Computed values

r²SCAN+rVV10 run on orthorhombic lanthanum yttrium selenide LaYSe₃ [Pnma] (remark: without LO-TO splitting) finished: highest Γ-point phonon frequency = 228 cm^-1
r2SCAN run on tetragonal zirconium tin oxide ZrSnO₄ [I4̄m2] (remark: without LO-TO splitting) finished: highest Γ-point phonon frequency = 708 cm^-1
r²SCAN+U run on triclinic Na₂Ni(SeO₄)₂·2H₂O [P1̄] (remark: without LO-TO splitting) finished: highest Γ-point phonon frequency = 3409 cm^-1
r²SCAN+U run on monoclinic praseodymium cobalt titanium oxide Pr₂CoTiO₆ [P2₁/c] (remark: without LO-TO splitting) finished: highest Γ-point phonon frequency = 697 cm^-1
r2SCAN run on cubic Tm₂O₃ (remark: without LO-TO splitting) finished: highest Γ-point phonon frequency = 615 cm^-1; vs observed: highest zone-centre phonon = 604 cm⁻¹ (powder, Raman)
r2SCAN run on monoclinic Ag₂Al₂SeS₃ [C2] (remark: without LO-TO splitting) finished: highest Γ-point phonon frequency = 438 cm^-1
r2SCAN run on AgCu3O4 [P42/m] (remark: without LO-TO splitting) finished: highest Γ-point phonon frequency = 625 cm^-1
r2SCAN run on trigonal YAlTeO₆ [P3̄1c] (remark: without LO-TO splitting) finished: highest Γ-point phonon frequency = 790 cm^-1